## monoclinic MgMnBi2S4Cl2 (space group C2/m), neutral Bi vacancy, supercell of 30 atoms
r2SCAN+rVV10 results
remark: not the ground state
net μ_spin per cell: 12 μB
largest local magnetic moment (spin contribution): 4.122 μB

## orthorhombic LaGaSe2 (space group Pmn21), neutral H in an interstitial position, 32-atom supercell, elemental reference states
TM results
remark: doubtful: it includes the strain energy of another functional's geometry
energy of formation: 0.8 eV

## Heusler MnRh2Al, (110) facet, d_slab = 8.4 Å
HISS results
E_vac − EF: 4.5 eV

## TiNi2Si6 (space group P-3m1), (10-10) surface, 12.8 Å film
HSEsol results
E_vac − EF: 5.0 eV

## trigonal MnHfAs2 (space group P-3m1), neutral C in an interstitial position, supercell of 32 atoms
r2SCAN results
remark: doubtful
net μ_spin per cell: 32.54 μB

## triclinic Na6Np2O7N (space group P1), dopants on mutually distant sites
MS-B86bl results
remark: doubtful: it includes the strain energy of another functional's geometry
E(pair) − E(isolated defects): 0.012 eV

## orthorhombic LaMn2SiN (space group Cmcm)
PET-OMat-S (machine-learned potential) results
remark: not the ground state
bulk modulus: 146 GPa

## MgC2 (space group P42/mnm), (110) surface, 13.9 Å film
LDA results
remark: doubtful: it includes the strain energy of another functional's geometry
surface formation energy: 0.9 J m-2

## tetragonal SrZnCl4 (space group I41/a), (001) facet, d_slab = 7.1 Å
PET-OMAD-S (machine-learned potential) results
surface formation energy: 0.2 J m-2

## tetragonal K2OsO2Cl4 (space group I4/mmm), (101) facet, d_slab = 10.8 Å
HISS results
remark: doubtful: the cells may differ in a second way, such as a distortion that only some of them made, so their differences needn't come from the stated change
calculated electronic band gap: 4.2 eV

## tetragonal BaPb2F5I (space group P4/nmm)
PBEsol results
unit-cell parameter a: 5.991 Å
cell parameter along the c axis: 9.890 Å
ρ_calc: 7.239 g/cm3
average distance from each atom to its closest neighbor: 2.528 Å
min. internuclear distance: 2.290 Å

## MgPdGa (space group P-62m)
SevenNet-0 (machine-learned potential) results
bulk modulus: 84 GPa

## cubic LiScPdSn (space group F-43m), neutral Sc vacancy, 32-atom supercell, elemental reference states
r2SCAN results
energy of formation: 1.2 eV

## tetragonal YPd5Ga (space group P4/mmm), neutral Ga self-interstitial, supercell of 28 atoms
r2SCAN+D3(BJ) results
DOS near EF (about ±0.4 eV): 0.207 states/eV per atom

## NiAu2Zn (space group P4/mmm), neutral N interstitial, 32-atom cell
mBEEF results
DOS near EF (about ±0.4 eV): 0.409 states/eV per atom

## monoclinic Mn4SnO8 (space group C2/m), neutral Mn vacancy (4-fold site), 26-atom supercell, elemental reference states
SCAN results
remark: not the ground state; doubtful: it includes the strain energy of another functional's geometry
energy of formation: 5.7 eV

## α-As2Te3, W dopant on an As site (6-fold site), 1 of 12 replaced
SOGGA11 results
remark: doubtful: it includes the strain energy of another functional's geometry
substitution energy E_sub: 0.8 eV

## monoclinic FeAsO4 (space group P21/c)
r2SCAN results
remark: not the ground state
unit-cell parameter a: 5.043 Å
cell length b: 8.142 Å
cell parameter along the c axis: 7.969 Å
ρ_calc: 4.302 g/cm3
average distance from each atom to its closest neighbor: 1.718 Å
lattice angle β of the conventional cell: 113.2 deg
expt.: a = 5.012 Å (neutron powder diffraction, on the paper's own axes), density 4.32 g/cm³ (monoclinic, single crystal, specific gravity)

## trigonal Hf5TiC3N3 (space group P3m1), neutral N vacancy (site 1 of 3), 36-atom supercell, elemental reference states
r2SCAN+rVV10+SOC results
remark: doubtful: it includes the strain energy of another functional's geometry
energy of formation: 3.1 eV

## orthorhombic CaGa2Al (space group Pnma), (001) facet, d_slab = 5.6 Å
HISS results
calculated electronic band gap: 0.0 eV

## monoclinic Cd2Zn3STe4 (space group Cm), neutral S vacancy, 40-atom supercell, elemental reference states
PET-OMAD-S (machine-learned potential) results
energy of formation: 2.3 eV

## monoclinic TiIrZn2 (space group P21/m), (100) facet, d_slab = 9.9 Å
LDA results
calculated electronic band gap: 0.0 eV

## FeSi-type PdAl, (110) facet, d_slab = 13.7 Å
LDA results
remark: doubtful: it includes the strain energy of another functional's geometry
surface formation energy: 2.0 J m-2

## Y2Au3Al4Sn (space group C222), Hg substituting for Al (site 1 of 3), 1 in 12
PBEsol results
remark: doubtful: it relaxed to a cell whose proportions differ from the given one's by over 8%
substitution energy E_sub: 1.2 eV